Simulation summary

In the lab, SnS (Pnma) shows a bulk modulus of 36.6 GPa (synchrotron powder XRD under pressure).
Q: What does r²SCAN+rVV10 give for monoclinic tin monosulfide (space group P2/c)?
A: The incompressibility is 27 GPa.

Task: estimate the r²SCAN+rVV10 result for MgCdAsCl (space group I212121).
Answer: incompressibility 25 GPa

Task: estimate the r2SCAN meta-GGA result for trigonal Y₇As₃Se₆ (space group P3̄1m).
Answer: incompressibility 54 GPa

Task: estimate the r2SCAN meta-GGA result for cubic Li₂CuAl (space group F4̄3m).
Answer: incompressibility 58 GPa

Q: What does r2SCAN meta-GGA give for V7S12 (space group C2/m)?
A: The incompressibility is 37 GPa.

Task: estimate the DFT (PBEsol) result for CsSc3Te4 (space group P-3m1).
Answer: incompressibility 44 GPa

Task: estimate the r²SCAN+rVV10 result for trigonal Hf₂SbSe₆ (space group P3̄1m).
Answer: incompressibility 32 GPa

Q: What does r²SCAN+rVV10 give for trigonal Rb₂In₄Se₇ (space group P31c)?
A: The incompressibility is 26 GPa.